Task: estimate the PBEsol+SOC result for TaGeSi in Fdd2 (on the lattice of MoGeSi).
Answer: N(E) within ~0.2 eV of E<sub>F</sub> 0.337 states/eV per atom

Task: estimate the PET-OMAD-S (machine-learned potential) result for Ca<sub>3</sub>AsBrCl<sub>2</sub> in P4/mmm.
Answer: Hill shear modulus 25.63 GPa, E<sub>VRH</sub> 63.09 GPa, c<sub>11</sub> 91.38 GPa, c<sub>12</sub> 10.61 GPa, c<sub>13</sub> 12.67 GPa and c<sub>33</sub> 96.95 GPa

Q: What does WC give for InGeSb in P2<sub>1</sub>3?
A: The N(E) within ~0.4 eV of E<sub>F</sub> is 0.593 states/eV per atom.

Q: What does PET-MAD-S 1.6+D3(BJ) (machine-learned potential) give for YFr<sub>3</sub>F<sub>6</sub> in I4/m?
A: The min. optical phonon freq. at Γ (imag. as negative) is 40.17 cm⁻¹.

Task: estimate the PET-MAD-S 1.6 (machine-learned potential) result for TiWSiN in Pmm2.
Answer: min. optical phonon freq. at Γ (imag. as negative) 171.4 cm⁻¹

Q: What does PBEsol give for InNa<sub>3</sub>I<sub>6</sub> in R-3?
A: The formation energy from the elements is -1.1 eV atom⁻¹.

Q: What does RS-DDH give for IrAuS<sub>2</sub> in R-3m (ε_[0001] = +1%, uniaxial)?
A: The calculated smallest direct gap is 2.055 eV.

Q: What does HSE06 give for AlB<sub>5</sub>Sb<sub>5</sub>As in Pm?
A: The calculated bandgap energy is 1.2 eV.

Q: What does mBEEF give for VTlCs<sub>2</sub>Se<sub>4</sub> in I-42m (at a pressure of 0.5 GPa)?
A: The volume is 37 Å³ per atom.

Task: estimate the r²SCAN+SOC result for BaCuGaSn2 in I4mm.
Answer: volume 25 Å³ per atom

Q: What does MACE-MPA-0 (machine-learned potential) give for IrRu in Pmma?
A: The volume is 14 Å³ per atom.

Task: estimate the r2SCAN result for aluminium telluride in Imm2.
Answer: mass density 4.432 g/cc, average nearest-neighbor distance ⟨d<sub>NN</sub>⟩ 2.597 Å, lattice constant a 4.195 Å, unit-cell edge length b 12.68 Å, unit-cell edge length c 6.150 Å and average first-shell bond length around the Te site 2.642 Å
In experiments on Al2Te3 (hexagonal), the density is 4.5 g/cm³ (298 K).

Q: What does r2SCAN give for Ga<sub>7</sub>P<sub>2</sub>Sb<sub>5</sub> in R3m (remark: metallic, and in good metals electrons carry most of the heat; the lattice part leaves out scattering by electrons, so may be too high)?
A: The min. optical phonon freq. at Γ (imag. as negative) is 30.50 cm⁻¹, the lattice thermal conductivity at 300 K, averaged over x, y and z is 17.19 W/(m K), the κ<sub>L</sub> (⊥ c, 300 K) is 18.91 W/(m K), the c-axis phonon thermal conductivity κ<sub>ph</sub> at T = 300 K is 13.76 W/(m K) and the isotropic average of the lattice thermal conductivity tensor at 300 K in the absence of isotopic disorder is 17.54 W/(m K).

Q: What does rMS-RPBEl give for AlBa<sub>3</sub>O in Pm-3m?
A: The N(E) within ~0.2 eV of E<sub>F</sub> is 0.996 states/eV per atom.

Q: What does HSE06 give for Ni<sub>2</sub>Zr<sub>2</sub>Ca in I4/mmm (constrained to the CaZr<sub>2</sub>Ir<sub>2</sub> lattice)?
A: The min. optical phonon freq. at Γ (imag. as negative) is 94.85 cm⁻¹.

Q: What does r2SCAN give for germanium carbide in P-6m2?
A: The N(E) within ~0.2 eV of E<sub>F</sub> is 0.344 states/eV per atom, the average band velocity magnitude at E<sub>F</sub> is 10.39 10⁵ m/s and the energy difference ΔE with respect to the R3m phase is 1349 meV atom⁻¹.

Q: What does LDA give for ZnMgLi<sub>2</sub>As<sub>2</sub> in P-4m2 (2/2 superlattice)?
A: The calculated bandgap energy is 1.0 eV.

Task: estimate the r2SCAN result for InNaS<sub>2</sub> in I-42d.
Answer: volume 27 Å³ per atom
In experiments on InNaS2 (R-3m), the volume is 20.76 Å³/atom (diffraction).

Task: estimate the DSH result for Al<sub>4</sub>PAs<sub>2</sub>Sb in P-42m.
Answer: calculated bandgap energy 1.3 eV

Task: estimate the rVV10 result for B4P3N in Imm2 (+3% biaxial strain in the (010) plane).
Answer: volume 16 Å³ per atom

Task: estimate the PBEsol result for Ba<sub>4</sub>SSe<sub>3</sub> in Pmmm.
Answer: harmonic average of the effective mass of holes over crystal directions 0.479 m_0, Hill shear modulus 23.53 GPa, E<sub>VRH</sub> 59.40 GPa, ν<sub>VRH</sub> 0.262, longitudinal sound speed in the polycrystalline material 3.838 km/s and speed of sound (shear waves, polycrystal) 2.179 km/s

Task: estimate the MACE-MPA-0 (machine-learned potential) result for Zn<sub>2</sub>CdSTe<sub>2</sub> in I-4m2 (ε_[001] = -1.5%, uniaxial).
Answer: min. optical phonon freq. at Γ (imag. as negative) 35.66 cm⁻¹

Task: estimate the HSE06 result for ScNi4Pb in Cmmm (on the lattice of ScNi4Ga).
Answer: min. optical phonon freq. at Γ (imag. as negative) -81.34 cm⁻¹

Task: estimate the PBEsol result for SnCa<sub>6</sub>O<sub>8</sub> in Fm-3m (remark: without LO-TO splitting).
Answer: highest-frequency Γ mode without LO–TO splitting 522 cm⁻¹